RhGa5 [I4/mcm]; r2SCAN; G: 32 GPa; Young modulus: 87 GPa
FeCo4Ga [C2/m]; Meep, on r2SCAN; wire grid polarizer contrast ratio at 248 nm: 19.7 dB; wire-grid transmittance T at λ = 248 nm: 43 %
full-Heusler Fe2TiSi; r2SCAN+rVV10; G: 175 GPa; Young modulus: 428 GPa
Cu3InTe4 [P-4m2]; r2SCAN; bulk modulus: 55 GPa
HIO3 (iodic acid) [P212121]; r2SCAN+D4; maximum phonon frequency ω_max at the Gamma point (no NAC): 3166 cm-1; fraction of the total integrated Raman intensity in the strongest peak: 21 %
Y4In4O11 [P1]; strained cells' levels (r2SCAN, without spin-orbit coupling); CBM deformation potential E_def: 4.3 eV
Ba(O2)2 [C2/c]; r2SCAN+rVV10; total magnetic moment per atom: 0.40 Bohr magnetons per atom
FeC3O3S [P-1]; HSE06; calculated band-gap energy: 3.67 eV
kesterite CZTSe; HSE06; total magnetic moment per atom: 0.00 Bohr magnetons per atom
NiPdSi2 [Pmc21], (111) surface, no spin; r2SCAN+rVV10; surface energy σ: 1.79 J/m2
Li2S2 (lithium disulfide) [P42/mnm]; HSE06; calculated direct gap E_g^dir: 3.41 eV
KLaTe2 [R-3m]; HSE06; calculated band-gap energy: 2.20 eV
Zn3Ta2O8 [C2/c]; Boltzmann equation in r2SCAN; fraction of the phonon thermal conductivity carried by interband tunneling at room temperature (r2SCAN BTE): 6.99 %; κ_L,max/κ_L,min at room temperature (r2SCAN, BTE): 1.29; lattice contribution to the thermal conductivity along the least conducting axis at room temperature, calculated by solving the BTE with the r²SCAN functional: 4.99 W m⁻¹ K⁻¹; r2SCAN Boltzmann-equation mean phonon linewidth relative to frequency at room temperature: 2.10 %; lattice thermal conductivity (κ_xx + κ_yy + κ_zz)/3 at room temperature (r2SCAN, BTE): 5.60 W m⁻¹ K⁻¹; direction-averaged κ_L (r2SCAN, 300 K, 20 nm grains): 1.87 W m⁻¹ K⁻¹
ordered Mg0.125Zn0.875O [P3m1]; HSE06; cell volume per atom: 11.9 Å3/atom
Nb2V3Si4 [P21/c]; r2SCAN; G: 111 GPa; Young modulus: 281 GPa
ordered Mg0.25Hg0.5Cd0.25Se [I-42m]; r2SCAN+rVV10; calculated band-gap energy: 0.64 eV
SrLaBi [I4/mmm], pH: 7; a Pourbaix diagram (r2SCAN, with tabulated energies of ions and oxides); Pourbaix decomposition energy at pH 7 and 1.23 V: 5.85 eV/atom; dissolved plus gaseous atom fraction on an O- and H-free basis (pH = 7, E = 1.23 V): 67 %; volume ratio of oxygen-containing solid products to the parent phase at pH 7 and 1.23 V: 0.4
Hf2TlC MAX phase; r2SCAN; enthalpy of formation: -0.73 eV/atom
spinel cobalt chromite; r2SCAN+U; lowest optical phonon frequency: 198 cm-1
Pu2Ga [P63/mmc]; r2SCAN; total magnetic moment per atom: 0.00 Bohr magnetons per atom
chalcopyrite zinc silicon arsenide [I-42d]; r2SCAN; r2SCAN Boltzmann-transport lattice thermal conductivity κ_l along the best-conducting direction at room temperature: 22.66 W m⁻¹ K⁻¹
ordered Mg0.4Cd0.2Zn0.4Te [I-4m2]; HSE06; enthalpy of formation: -0.77 eV/atom
LiMnTiO4 [C2/c]; r2SCAN; maximum atomic magnetic moment μ_max: 3.20 Bohr magnetons; volume magnetization μ_0M: 0.00 T; ferromagnetic stabilization energy relative to the lowest competing magnetic order: -29 meV per magnetic atom
Rb3BiO3 [P213]; r2SCAN with independent particles and HSE06's gap; Abbe number (ν_d): 19.9; spread in the absorption edge across light polarizations: 0.00 eV; high-frequency dielectric constant ε_∞ in the independent-particle approximation: 3.19; maximum theoretical power conversion efficiency (PCE) of a solar absorber layer 500 nm thick: 0.0 %; linear absorption coefficient at a wavelength of 589 nm: 0.00 per μm